## carbon, substitutional N dopant (N(C)) in a sheet, 1 in every 32 substituted
DFT-r2SCAN results
work function: 3.5 eV

## Mo2S3Se [C2/m]
DFT (LDA) results
calculated band gap: 0.6 eV
measured: Mo2S3Se (alloy, P63/mmc): optical gap 1.79 eV (1 layer, photoluminescence)

## PbSnSSe [P3m1], (11-20) surface, 4.1 Å film
DFT-PBEsol results
ionization energy: 4.9 eV

## ordered Sn₀.₅Ge₀.₅S [#8], (010) slab, 5.8 Å thick layer
HSE06@PBE results
electron affinity: 3.8 eV

## FeSi-type AlPt, (001) slab, 7.3 Å thick layer
DFT-r2SCAN results
mean distance to the nearest neighbour: 2.525 Å
distance between the film's outermost nuclei: 5.539 Å
shortest distance between two atoms: 2.490 Å

## AgCuAl3 [P3m1], (11-20) surface, 8.4 Å film
DFT (LDA) results
density of states within about 0.2 eV of the Fermi level: 0.325 states/eV per atom

## Al₄CuPt [#67], (110) slab, 4.4 Å thick layer
r2SCAN+rVV10 results
calculated band gap: 0.0 eV

## CuO₂Sn [#99], atomically thin sheet, 3-layer stack
DFT (LDA) results
remark: doubtful
density of states within about 0.2 eV of the Fermi level: 0.415 states/eV per atom

## ordered Mg₂Hf₀.₅Ti₀.₅O₄ [#17], neutral Mg vacancy (V(Mg)) (site 2 of 3), 28-atom supercell, referenced to the pure elements
SevenNet-0+D3(BJ) (machine-learned potential) results
defect formation energy: 8.3 eV

## Ge₅Si [#119], neutral Si vacancy (V(Si)), 30-atom supercell
DFT-PBEsol results
mean outward shift of the defect site's first shell of neighbours: -0.379 Å
largest shift of a host atom: 0.385 Å

## rock salt lead selenide [#225], Bi at the Se position (Bi(Se)), 1 in every 16 substituted
DFT-PBE results
lattice constant a: 6.239 Å
mean distance from the doped site to its 6 nearest neighbours: 3.197 Å
change in volume per atom: 1.012 %

## Li₅O₅Ta [#12], Nb at the Ta position (Nb(Ta)), 1 in every 6 substituted
PBEsol0 results
calculated widest gap near the Fermi level: 5.820 eV
calculated gap between filled and empty levels: 5.820 eV

## C54 titanium digermanide, (010) slab, 8.5 Å thick layer
DFT-PBEsol results
work function: 4.5 eV

## AlRhTh [#189], (101̄0) slab, 6.1 Å thick layer
SevenNet-0 (machine-learned potential) results
surface energy: 1.1 J/m2

## GeIn₂O₆Zn [#148], neutral In on the Ge site (In(Ge)), 40-atom supercell, referenced to the pure elements
MACE-MPA-0 (machine-learned potential) results
defect formation energy: 1.8 eV

## ordered Bi₂Se₁.₅Te₁.₅ [#6], neutral Bi vacancy (V(Bi)) (site 3 of 8), 40-atom supercell, referenced to the pure elements
PBE+D3 results
remark: doubtful: it includes the strain energy of another functional's geometry
defect formation energy: 2.6 eV

## silicon carbide [#160], (112̄0) slab, 7.7 Å thick layer
DFT-PBEsol results
work function: 4.9 eV
measured: SiC (phase not stated): work function 3.5 eV (apparent (Richardson) work function, thermionic emission)

## Sc [Fm-3m]
r2SCAN+rVV10 results
volume: 25 Å³/atom
measured: volume 23.41 Å³/atom (diffraction)

## ordered Hf₀.₅Zr₀.₅O₂ [#12], atomically thin sheet, 2-layer stack
rev-vdW-DF2 results
ionization energy: 8.1 eV

## TiW [#65], Hf at the Ti position (Hf(Ti)), 1 in every 16 substituted
DFT-PBE results
remark: doubtful: it includes the strain energy of another functional's geometry
substitution energy: 0.4 eV

## ScAl2GaO6 [R3]
DFT-PBEsol results
calculated widest gap near the Fermi level: 4.424 eV
calculated gap between filled and empty levels: 4.424 eV

## SrSO3 [P21/m], neutral Li interstitial, 30-atom cell, from the pure elements
revPBE+D3(BJ) results
remark: doubtful: it includes the strain energy of another functional's geometry
defect formation energy: 1.5 eV

## 1T-HfSe2 [P-3m1], sheet, 2 layers
DFT (LDA) results
cleavage energy: 0.2 J/m2

## ordered Ge₀.₅Si₀.₅O₂ [#47], neutral Si vacancy (V(Si)) (site 1 of 2), 36-atom supercell
DFT-PBEsol results
mean outward shift of the defect site's first shell of neighbours: 0.143 Å
largest shift of a host atom: 0.204 Å